At the r²SCAN level, the hafnium zirconium aluminum carbide Hf3Zr3Al6C10 [P3m1] (+1.5% equibiaxial strain in (11-20)) shows a DOS within ~0.4 eV of EF of 0.083 states/eV per atom, a ΔE vs. the undeformed cell of 7.530 meV/atom and an average in-plane stress (σxx + σyy)/2 (tensile > 0) of 6.642 GPa.
When unstrained PdCrO2 (delafossite, R-3m) is measured, the ordered moment is 2.2 μB (single crystal, for Cr, 2 K, single-crystal neutron diffraction). At the revPBE level, the palladium chromium oxide PdCrO2 [C2/m] ([010] axis strained uniaxially by -1.5%) shows a DOS within ~0.4 eV of EF of 0.276 states/eV per atom and a largest single-site spin moment (m_max) of 2.550 μB.
At the MS2 level, the molybdenum lead sulfide Mo6PbS8 [R-3] (remark: doubtful) shows a DOS within ~0.4 eV of EF of 0.467 states/eV per atom.
At the DFT-LDA level, GaB2Sb2P [Amm2] shows a DOS within ~0.4 eV of EF of 0.181 states/eV per atom.
At the MS2 level, the tungsten cobalt germanide WCoGe [P-62m] (spin polarization neglected) shows a DOS within ~0.4 eV of EF of 0.945 states/eV per atom.
According to GGA-PBE, NbHf5C3N3 [P3m1] has a DOS within ~0.4 eV of EF of 0.256 states/eV per atom.
At the GGA-PBE level, the Ni-Cu-Sn compound Ni4Cu5Sn3 [P3m1] shows a DOS within ~0.4 eV of EF of 0.435 states/eV per atom.
According to GGA-PBE, TaAl12 [Im-3] has a DOS within ~0.4 eV of EF of 0.464 states/eV per atom.